{"compound": "monoclinic ruthenium nickel silicide RuNiSi₂", "space_group": "P2₁", "system": "+1.6% biaxial strain in the (100) plane", "method": "LDA", "volume per atom [Å³ per atom]": 12.0}
{"compound": "tetragonal zinc indium sulfide ZnIn₂S₄", "space_group": "I-4", "observed": "ZnIn2S4 (R3m): volume 22.90 Å³/atom (diffraction)", "method": "r²SCAN", "volume per atom [Å³ per atom]": 24.2}
{"compound": "cubic cesium rubidium tin iodide CsRbSnI₆", "space_group": "F-43m", "system": "+0.75% biaxial strain in the (111) plane", "method": "PET-OMat-S (machine-learned potential)", "volume per atom [Å³ per atom]": 48.2}
{"compound": "SnGeSi2O8", "space_group": "Cmm2", "system": "+0.8% biaxial strain in the (100) plane", "method": "rigid-ion Morse (force field)", "volume per atom [Å³ per atom]": 9.6}